Computed values

We ran evGW0@r²SCAN on Rb2CdGeSe4 [I-4] (+1.5% shear strain between [100] and [001]) and found that its theoretical bandgap is 3.16 eV. When Sc2O3 [#61] is calculated with GW (G0W0 from PBE), the theoretical min. direct gap is 6.175 eV. In experiments on Sc2O3 (cubic, Ia-3), the band gap is 6.0 eV. When Pt2LaCaSi4 [#38] is calculated with N12, the volume per atom is 18.3 Å3/atom. When Ni4ZrMg [#216] is calculated with DFT-LDA, the formation energy from the elements is -0.46 eV atom⁻¹. When alpha2-AlTi3 (+1% (11-20) biaxial strain, out-of-plane dimension fixed) is calculated with N12, the energy relative to the unstrained structure is 2.119 meV per atom and the ⟨σ∥⟩ (tension positive) is 2.550 GPa. When Mg2PN3 [Cmc21] (-2.4% uniaxial strain along [010]) is calculated with HSE, the a is 9.755 Å, the unit-cell parameter b is 5.506 Å, the unit-cell parameter c is 4.743 Å, the density ρ is 3.171 g cm⁻³, the avg. NN distance rNN is 1.766 Å and the shortest P–neighbor distance in the first coordination shell is 1.607 Å. As measured, Mg2PN3 (Cmc21) has a = 9.705 Å (powder X-ray diffraction, on the paper's own axes). We ran BEEF-vdW on Ni9Pt [#187] (ferromagnetically ordered) and found that its magnetic moment per atom is 0.60 μB per atom. We ran LAK on MgMnPt2N [P4/mmm] (remark: not the ground state) and found that its magnetic moment per atom is 0.76 μB per atom. When InFeHf2 [#123] is calculated with AM05, the D(E) averaged from about 0.2 eV below to about 0.2 eV above EF is 0.750 states/eV per atom, the average band velocity magnitude at EF is 3.147 10⁵ m/s, the spin polarisation in the vicinity of the Fermi level is 25.91 % and the maximum site-projected spin moment is 0.877 Bohr magnetons. When ZrHfI4Cl2 [#5] (ε_biax = -2% in the (001) plane) is calculated with HSE06+D3(BJ) (remark: doubtful), the theoretical bandgap is 0.52 eV. When WNb6TaC4 [#156] (ε_biax = -0.5% in the (0001) plane) is calculated with HSE, the volume per atom is 13.6 Å3/atom. We ran SevenNet-0 (machine-learned potential) on Ga7Au2Sc [#139] and found that its formation energy from the elements is -0.33 eV atom⁻¹. We ran EAM (force field) on Ni3Co3Fe [#8] and found that its volume per atom is 11.1 Å3/atom. We ran DFT-LDA on half-Heusler TiPtGe [F-43m] (+2.4% shear strain between [001] and [110]) and found that its direction-averaged hole mass mh (harmonic mean) is 0.645 m₀. When Co9AgSn2 [P-3m1] is calculated with GGA-PBEsol, the volume per atom is 12.4 Å3/atom. When CoNaCs2C6N6 [#225] (ε_biax = +2.4% in the (001) plane) is calculated with HSE (remark: doubtful), the direction-averaged hole mass mh (harmonic mean) is 4.920 m₀.